* triclinic B1 Co7 Cs16 Li16 O32 (space group #1): r²SCAN+U ΔHf -1.66 eV per atom
* tetragonal F8 H2 K4 Zn3 (space group #139): derived from HSE06, and from the study of self-trapping (r²SCAN, with the carrier's self-interaction removed), with any spin-orbit correction calculated energy gap, corrected for any spin-orbit coupling, minus the depth of the self-trapped hole (STH) state measured from the VBM 3.01 eV
* α-As2Te3 (space group C2/m): r²SCAN+rVV10 average volume per atom 29.4 Å³/atom [experiment: volume 28.25 Å³/atom (diffraction)]
* orthorhombic Ge2 Li2 O5 (space group #37): r²SCAN+rVV10 compression modulus 72 GPa